Simulation summary

compound & space group & case & method & remark & result & observed \\
\hline
hexagonal SnZnTe$_{2}$ & P$\bar{6}$m2 & - & rev-vdW-DF2 & doubtful: the gap is so narrow that the bands may be inverted & electron effective mass 0.40 mₑ & - \\
rhombohedral Li$_{2}$ZrTeO$_{6}$ & R3 & (0001)-plane biaxial strain: -1.6% & PBE0 & - & calculated bandgap energy 5.42 eV & unstrained Li2ZrTeO6 (R3): optical gap = 4.06 eV (at an unstated temperature) \\
trigonal Mo$_{3}$W$_{5}$N$_{8}$ & P$\bar{3}$m1 & - & revPBE & doubtful: it includes the strain energy of another functional's geometry & ΔH$_{f}$ -0.13 eV per atom & - \\
rhombohedral In$_{6}$GaSbAs$_{6}$ & R3m & at 1 GPa & MACE-MPA-0 (machine-learned potential) & - & V/N 29.2 Å³ per atom & - \\